DFT results

Formula, Symmetry, System, Method, Remark, Mean atomic volume [Å³ per atom], experiment
Ag4Cl2IBr, I-4, -, r²SCAN, -, 29.6, -
Pb4HgTe5, C2/m, -, HSE, -, 33.4, -
Ga2La, P6/mmm, -, r²SCAN, -, 23.9, volume = 23.71 Å³/atom (diffraction)
TiCaBr5, C2/c, -, HSE, -, 32.2, -
Ga2Pt2ScSr, P-3m1, -, rev-vdW-DF2, -, 20.5, -
BaMnAl6, P4/mmm, -, MACE-MPA-0 (machine-learned potential), -, 20.8, -
SnCo2Ni5, I4/mmm, -, HSE, -, 12.1, -
baddeleyite-type TaNO, -, at a pressure of 10 GPa, HSE, -, 10.3, TaNO (P21/c) at ambient pressure: volume = 10.66 Å³/atom (diffraction)
SnBePSb, Cc, -, PBE0, -, 23.3, -
YNbSe4, I41/a, -, r²SCAN, -, 26.5, -
K2CdZnF6, Fm-3m, -, optB88-vdW, -, 15.4, -
NiFe2, P-3m1, -2% biaxial strain parallel to (11-20), EAM (force field), -, 10.7, -
Ta2GaC MAX phase, P63/mmc, -, GGA-PBEsol, -, 14.0, -
HfFePb, Pnma, -, r²SCAN, -, 18.6, -
Zr2WTi2C5, R-3m, at 12 GPa, GGA-PBEsol, -, 10.6, -
CrCdKBr6, P312, -, GGA-PBEsol, -, 32.1, -
InCu3S6, Cmmm, -, MACE-MPA-0 (machine-learned potential), doubtful: it relaxed to a cell whose proportions differ from the given one's by over 8%, 18.7, -
MgCd3S2Te2, R3m, -, HSE, -, 29.6, -
SnAu2Sb2, R-3m, -, GGA-PBEsol, -, 23.5, -
GeSi5, C222, -1.5% biaxial strain parallel to (001), SG4, -, 19.9, -
In3Au3Pd4Ni2, P3m1, -, r²SCAN, -, 16.2, -
Pd4SrO8, R-3m, -, PET-MAD-S 1.6 (machine-learned potential), -, 14.6, -
AlGa6As6Sb, R3m, -1.5% biaxial strain parallel to (11-20), PET-OMat-S+D3(BJ) (machine-learned potential), -, 23.2, -
ZnAuAgSiTe4, I-4, -, AM05, -, 30.0, -
BiCsH, C2/m, -, PET-MAD-S 1.6 (machine-learned potential), -, 37.9, -
1T-PtS2, P-3m1, -, HSE06+D3, -, 18.5, volume = 18.26 Å³/atom (diffraction)
ordered Cd0.4Zn0.6Te, I-4m2, -, revTPSS, -, 30.7, -
Ba2SbSnAs, P21/m, -, r²SCAN, -, 39.2, -
C10H12N2, P21/c, at a pressure of 2 GPa, r2SCAN+D3(BJ), -, 7.5, "C10H12N2 (P21/c) at ambient pressure: volume = 9.28 Å³/atom (298 K, diffraction)"
Al3B3P4As2, P3m1, -, HISS, -, 16.4, -
Hg2Sr3P4, C2/m, -, GGA-PBEsol, -, 24.0, -
C14H12N2O4, P-1, +1.6% biaxial strain in the (001) plane, HSE06+D3, -, 9.5, "unstrained C14H12N2O4 (P-1): volume = 9.58 Å³/atom (150 K, diffraction)"